First-principles data

At the DFT-PBEsol level, Cu15Ir (P-6m2, no. 187) shows a cell volume per atom of 11.6 A^3/atom.
At the TPSS level, ordered FeAl1.5Ga0.5 (C2, no. 5) shows a cell volume per atom of 12.6 A^3/atom.
According to DFT (LDA), aluminium antimonide (AlSb) (Cmcm, no. 63) has a cell volume per atom of 22.8 A^3/atom. In the lab, AlSb (F-43m) shows a volume of 28.86 Å³/atom (diffraction).
At the rigid-ion Morse (force field) level, ordered Zr0.25Ti0.75O2 (Pm, no. 6) ([010] axis strained uniaxially by -1.2%) shows a cell volume per atom of 11.9 A^3/atom.
At the r2SCAN+rVV10 level, Sn2NbSe3Te3 (P3m1) shows a cell volume per atom of 27.9 A^3/atom.
According to PET-MAD-S 1.6 (machine-learned potential), La3CuZrS7 (P63) (-1.2% biaxial strain in the (10-10) plane) has a cell volume per atom of 23.7 A^3/atom.
According to DFT-r2SCAN, Ti2Ru6C (Fm-3m) has a cell volume per atom of 13.3 A^3/atom.
At the r2SCAN+SOC level, Ga2Ir3Zr (P4/mmm, no. 123) (at 5 GPa) shows a cell volume per atom of 14.7 A^3/atom.
At the DFT-HSE06 level, NiIr6Ru (P4/mmm, no. 123) shows a cell volume per atom of 13.5 A^3/atom.
At the DFT-PBEsol level, SnMgKRbTe4 (P4222, no. 93) shows a cell volume per atom of 32.9 A^3/atom.
According to r2SCAN+D3(BJ), ordered TiSe1.5Te0.25S0.25 (P1, no. 1) has a cell volume per atom of 22.3 A^3/atom.
According to DFT-r2SCAN, Sc2GaN3 (Cmcm, no. 63) (biaxially strained by -1.5% in the (100) plane) has a cell volume per atom of 12.5 A^3/atom.
According to DFT-PBEsol, Au2SiSe3 (Cmc21, no. 36) has a cell volume per atom of 25.3 A^3/atom.
According to DFT-HSE06, Nb3TiC4 (Pmm2, no. 25) has a cell volume per atom of 11.9 A^3/atom.
According to HISS, Al5Co4Ta (P4/mmm, no. 123) has a cell volume per atom of 12.0 A^3/atom.
According to DFT-PBEsol, PbGe3Te4 (Pm-3m, no. 221) has a cell volume per atom of 27.8 A^3/atom.
According to MACE-MPA-0 (machine-learned potential), Mn5VTa4 (P4/mmm, no. 123) has a cell volume per atom of 13.9 A^3/atom.
According to SevenNet-l3i5 (machine-learned potential), Y2Ba2O5 (P21/c, no. 14) (remark: doubtful: the cell's symmetry or starting geometry may have kept it from a lower structure) has a cell volume per atom of 25.7 A^3/atom.
According to PET-OMat-S (machine-learned potential), BiSnTl (R3m, no. 160) has a cell volume per atom of 36.4 A^3/atom.
According to PET-OMat-S (machine-learned potential), GaPd8Ni2 (C2/m, no. 12) has a cell volume per atom of 14.5 A^3/atom.
At the MACE-MPA-0 (machine-learned potential) level, ordered Ta1.5Nb0.5Ru (Pm, no. 6) shows a cell volume per atom of 16.6 A^3/atom.
According to r2SCAN+rVV10, GaRh5P (P4/mmm, no. 123) has a cell volume per atom of 13.8 A^3/atom.
According to SCAN, ordered AlP0.2Sb0.8 (I-4, no. 82) has a cell volume per atom of 27.3 A^3/atom.
According to HSE06+D3(BJ), C4H6N4O3S2 (P-1, no. 2) (at 6 GPa) has a cell volume per atom of 8.6 A^3/atom. Experimentally, C4H6N4O3S2 (P-1) at ambient pressure has a volume of 10.81 Å³/atom (100 K, diffraction).
At the DFT-r2SCAN level, C4H7BrINTe2 (Cc) (+1% uniaxial strain along [001]) shows a cell volume per atom of 16.8 A^3/atom.
At the DFT-PBEsol level, Ni6Fe5Ge (Immm, no. 71) shows a cell volume per atom of 10.9 A^3/atom.
According to DFT-r2SCAN, alpha-tungstia (P4/ncc, no. 130) ([001] axis strained uniaxially by +0.75%) has a cell volume per atom of 13.7 A^3/atom. In the lab, unstrained WO3 (P4/ncc) shows a volume of 13.74 Å³/atom (diffraction).
At the r2SCAN+rVV10 level, Nb3WS7Te (Pm, no. 6) shows a cell volume per atom of 20.3 A^3/atom.
At the SevenNet-l3i5 (machine-learned potential) level, Ca2Ag2PbSn3 (Cm) (at 0.5 GPa) shows a cell volume per atom of 26.1 A^3/atom.
At the EAM (force field) level, Ag7Cu (Fm-3m, no. 225) (biaxially strained by -1% in the (100) plane) shows a cell volume per atom of 16.3 A^3/atom.
According to DFT-PBEsol, Ag2CaGe2 (I4/mmm, no. 139) (biaxially strained by +4.5% in the (001) plane) has a cell volume per atom of 20.7 A^3/atom. As measured, unstrained Ag2CaGe2 (I4/mmm) has a volume of 20.49 Å³/atom (diffraction).
At the r2SCANh level, B5AlN4P2 (R3, no. 146) shows a cell volume per atom of 8.9 A^3/atom.